Calculated properties

[r2SCAN+U] Cu2NiSiO5 (#12), neutral V_O center, oxygen-rich environment: formation energy = 3.0 eV
[HSE06 hybrid DFT] Ba2InSbTe5 (#62): calculated least direct gap = 1.39 eV, calculated band gap with spin-orbit coupling = 1.18 eV
[r2SCAN meta-GGA] KHS2O7 (#14): volume = 14 Å³/atom
[r2SCAN meta-GGA] Si2BAs (#122): formation energy = -0.1 eV/atom
[r2SCAN meta-GGA] Pd5Se (#12): volume = 15 Å³/atom
[r2SCAN meta-GGA] AlSb (F-43m): formation energy = -0.3 eV/atom; vs experiment: formation enthalpy -50.2 kJ/mol (zincblende, 300 K)
[a hydrogen-like model (on r2SCAN's band mass)] BeZnSi2As4 (#82), In_Si center (remark: a hydrogen-like estimate): defect's acceptor level, above the valence-band top = 0.05 eV, defect's deepest level, from the nearer band edge = 0.05 eV
[r2SCAN meta-GGA] SmUN2 (P4/mmm) (remark: 4f moments left out): largest atomic moment = 1.66 μB, magnetisation = 0.00 T, size of the spin polarisation at Fermi level = 0.00 %, lead of parallel spins over the best other order = -24 meV per magnetic atom
[r2SCAN meta-GGA] BaMg2P2 (P-3m1), (10-11) surface: surface energy = 0.5 J/m2
[r2SCAN meta-GGA] CsCO2N5 (C2/c): volume = 16 Å³/atom; vs experiment: volume 15.26 Å³/atom (100 K, diffraction)
[r2SCAN meta-GGA] ordered AuIn0.5Ga0.5 (012) surface (#11): work function = 4.4 eV
[GW (G0W0 from r2SCAN)] Ba2AuScO4 (#123), start: r²SCAN: calculated band gap = 3.5 eV
[HSE06 hybrid DFT] Y16Hf15ZrO56 (#166): calculated band gap = 4.8 eV
[r2SCAN+rVV10] HgTl6 (R-3): net magnetic moment = 0.0 μB/atom
[r2SCAN meta-GGA] CoZr7O16 (#1): formation energy = -3.3 eV/atom
[r2SCAN meta-GGA] RuNbO4 (#12) (remark: the magnetic order is undecided): largest atomic moment = 0.60 μB, magnetisation = 0.00 T, size of the spin polarisation at Fermi level = 0.00 %, lead of parallel spins over the best other order = -1 meV per magnetic atom
[r2SCAN0] Zr15GeO32 (#1): formation energy = -3.7 eV/atom
[HSE06 hybrid DFT] Mg2Ga2SeS4 (#164): calculated least direct gap = 1.34 eV, calculated band gap with spin-orbit coupling = 1.20 eV
[r2SCAN meta-GGA] IrSi64 (#166): shear modulus = 60 GPa, Young's modulus = 149 GPa
[r2SCAN meta-GGA] La2Si (#139): density = 6.01 g/cm³, cohesive energy = 4.66 eV/atom, states at Fermi level = 0.487 per eV per atom
[r2SCAN+U] La15LuCu16O48 (#146): largest atomic moment = 0.80 μB, magnetisation = 0.00 T
[r2SCANh] PbCu16Zn7Si8S32 (#8): volume = 18 Å³/atom
[r2SCAN meta-GGA] NiIr2 (#71): net magnetic moment = 0.0 μB/atom
[G0W0 from r2SCAN, before the exciton] CaSbO3 (#146): calculated band gap by G0W0, before the exciton = 3.64 eV